DFT-PBEsol predicts that ordered AlP$_{0.75}$As$_{0.25}$ in R3m (-0.5% uniaxial strain along [11-20]) has a hole mass (harmonic mean over directions) of 0.418 m_e, an energy relative to the unstrained cell of 0.210 meV/atom and a uniaxial stress, positive in tension of -0.597 GPa.

revPBE gives Ti$_{2}$SnPb$_{3}$O$_{9}$ in Cmmm a volume of 13.4 Å³/atom.

DFT-PBEsol predicts that SnNa$_{2}$As$_{2}$ in Ibam has a formation energy of -0.29 eV/atom.

optB88-vdW predicts that Sn$_{8}$CuAu in C222 (-1% uniaxial strain along [100]) has an energy relative to the unstrained cell of 0.428 meV/atom and a uniaxial stress, positive in tension of -0.570 GPa.

hybrid DFT (HSE06) gives ordered Ga$_{0.5}$Al$_{0.5}$N in P3m1 (+1% uniaxial strain along [11-20]) a calculated smallest direct gap of 4.162 eV.

Measurements on PbLi8O6 (R-3) at ambient pressure find a volume of 9.24 Å³/atom (diffraction). SevenNet-l3i5 (machine-learned potential) gives PbLi$_{8}$O$_{6}$ in R$\bar{3}$ (at 2.5 GPa) a volume of 9.3 Å³/atom.

DFT-PBE gives Ca2SeSO6 in Pmn2_1, No. 31 (+1.2% equibiaxial strain in (001)) an energy relative to the unstrained cell of 0.687 meV/atom and a mean in-plane stress, positive in tension of 0.716 GPa.

PW91 gives Li2InGaO4 in P2/m (remark: doubtful) a hole mass (harmonic mean over directions) of 1.265 m_e.

Experiment gives unstrained SiSe2 (Ibam) a volume of 28.28 Å³/atom (diffraction). r²SCAN+D3(BJ) predicts that orthorhombic SiSe$_{2}$ in Ibam (-0.5% biaxial strain in the (100) plane) has a volume of 27.8 Å³/atom.

In the lab, GaP (P63mc) shows a band gap of 2.19 eV (nanostructure, film, 10 K, photoluminescence excitation). HSE06@PBE gives wurtzite GaP in P6$_{3}$mc (+1.5% biaxial strain in the (0001) plane, other dimensions held) a calculated smallest direct gap of 1.891 eV.

CHGNet 0.3.0 (machine-learned potential) gives CuLaSTe in P2$_{1}$/c (-0.75% biaxial strain in the (010) plane) an energy relative to the unstrained cell of 0.412 meV/atom and a mean in-plane stress, positive in tension of -0.365 GPa.

Experimentally, unstrained TiS2 (P-3m1) has a density of 3.22 g/cm³ (293 K). Experimentally, unstrained TiS2 (trigonal C6, P-3m1) has a = 3.41, c = 5.69 Å (298 K). PBE+D3(BJ) gives TiS$_{2}$ in P$\bar{3}$m1 (-1.2% biaxial strain in the (0001) plane) a lattice constant a of 3.315 Å, a lattice constant c of 5.542 Å, a density of 3.525 g/cm³, a mean distance to the nearest neighbour of 2.399 Å, a shortest distance from S to its first shell of neighbours of 2.399 Å and a longest distance from S to its first shell of neighbours of 2.399 Å.

EAM (force field) gives NiCo$_{5}$Ti$_{4}$ in P4/mmm (+1.6% uniaxial strain along [100]) a volume of 13.5 Å³/atom.

DFT (r2SCAN) predicts that HgBe3S2Se2 in Pmm2 (+2% biaxial strain in the (010) plane, other dimensions held) has a calculated band gap of 1.75 eV.

DFT-PBEsol gives ordered Ge$_{0.5}$Si$_{0.5}$O$_{2}$ in Cmmm (+1.5% biaxial strain in the (001) plane) (remark: without LO-TO splitting) a highest zone-center phonon frequency of 843 cm-1.

DFT (r2SCAN) gives ordered Cs$_{0.5}$Na$_{1.5}$VF$_{6}$ in P$\bar{4}$m2 a calculated gap between filled and empty bands at the mesh's k-points, which can be wider than the band gap (0 if under 0.1 eV) of 0.81 eV.

DFT-PBE predicts that B$_{3}$N$_{2}$P in Imm2 has a volume of 7.8 Å³/atom.

DFT-PBEsol predicts that WC-type MoN in P-6m2 (+1.6% biaxial strain in the (0001) plane) has a lowest optical phonon at the zone centre (negative if imaginary) of 480.2 cm⁻¹.

DFT-PBEsol gives a sheet of WO2 an electron affinity of 4.91 eV.

Experimentally, unstrained PbZrO3 (Pbam) has an electronic permittivity of 4.8 and a refractive index of 2.2 (at 589 nm, greatest principal value). DFT-PBE gives cubic PbZrO3 in Pm-3m (on the lattice of BaZrO3) a lowest optical phonon at the zone centre (negative if imaginary) of -123.0 cm⁻¹, a mean electronic relative permittivity of 6.829, a long-wavelength refractive index (mean over directions) of 2.613 and a birefringence (extraordinary less ordinary index) of 0.000.

Experiment gives MgGeN2 (Pna21) a density of 4.41 g/cm³ (X-ray density, X-ray powder diffraction). DFT-PBE predicts that MgGeN$_{2}$ in R$\bar{3}$m has a lattice constant a of 2.992 Å, a lattice constant c of 15.03 Å, a density of 5.341 g/cm³ and a mean distance to the nearest neighbour of 2.098 Å.

When unstrained TiO2 (anatase, I41/amd) is measured, the smallest direct gap is 3.5 eV. PBE0 predicts that TiO$_{2}$ in P4$_{2}$/nmc (on the lattice of HfO2) has a calculated smallest direct gap of 4.308 eV.

DFT (LDA) gives HfS$_{2}$ in Pa$\bar{3}$ (remark: doubtful: it includes the strain energy of another functional's geometry) an energy relative to the octahedral (1T) structure of 255.3 meV/atom.

When MgF2 (P42/mnm) is measured, the band gap is 12.4 eV (reflectance). revPBE+D3(BJ) gives MgF$_{2}$ in Imma (started as C2/m) a calculated band gap of 6.43 eV.

DFT-PBE predicts that Ti$_{2}$LaNaO$_{6}$ in Amm2 (+2.4% biaxial strain in the (010) plane) (remark: doubtful) has a hole mass (harmonic mean over directions) of 1.282 m_e.

PET-OMat-S (machine-learned potential) gives AlIn$_{6}$P$_{5}$As$_{2}$ in R3m (+3% biaxial strain in the (0001) plane) an energy relative to the unstrained cell of 17.37 meV/atom and a mean in-plane stress, positive in tension of 3.361 GPa.

PBE+D3 predicts that In$_{2}$PF in P4/nmm has a density of states within about 0.2 eV of the Fermi level of 0.193 states/eV per atom.

DFT-PBE gives Al4PSb3 in Pmm2 (+1% biaxial strain in the (001) plane) a volume of 27.9 Å³/atom.

DFT-PBEsol predicts that ordered Zn$_{0.75}$Cd$_{0.25}$S$_{0.5}$Se$_{0.25}$Te$_{0.25}$ in Cm (+0.5% biaxial strain in the (001) plane) has an energy relative to the unstrained cell of 0.305 meV/atom and a mean in-plane stress, positive in tension of 0.514 GPa.

DFT (LDA) gives ordered GeSe$_{0.5}$Te$_{0.5}$ in Cm (-2% biaxial strain in the (010) plane) a volume of 23.0 Å³/atom.

GFN1-xTB (tight binding) gives hcp Pd (+1% biaxial strain in the (10-10) plane) (remark: without LO-TO splitting) a highest zone-center phonon frequency of 175 cm-1.

rigid-ion Morse (force field) predicts that ordered Sn$_{0.5}$Ge$_{0.5}$O$_{2}$ in I4$_{1}$md (+3% biaxial strain in the (001) plane) has an energy relative to the unstrained cell of 24.17 meV/atom and a mean in-plane stress, positive in tension of 11.25 GPa.